GGA-PBEsol run on Ge5Si (P3m1), +2.25% biaxial strain in the (11-20) plane (remark: without LO-TO splitting) finished: maximum zone-center phonon frequency (no LO-TO splitting) = 376 cm^-1
WC run on Ir, under biaxial strain of +3% in the (001) plane finished: electronic DOS in a window of about ±0.2 eV centered on the Fermi energy = 0.971 states/eV per atom, average electron speed at the Fermi level = 7.465 10⁵ m/s, orientationally averaged unscreened plasma frequency = 10.36 eV, ħω_p,ab = 10.49 eV, intraband plasma energy for polarisation parallel to the c axis = 10.11 eV, product of resistivity and electron mean free path, averaged over directions = 3.749 10⁻¹⁶ Ω m²; vs expt.: Ir (Fm-3m): product of resistivity and mean free path = 3.8 10⁻¹⁶ Ω m² (film, 295 K, by Fuchs' model, Fuchs-Sondheimer fit of resistivity against thickness)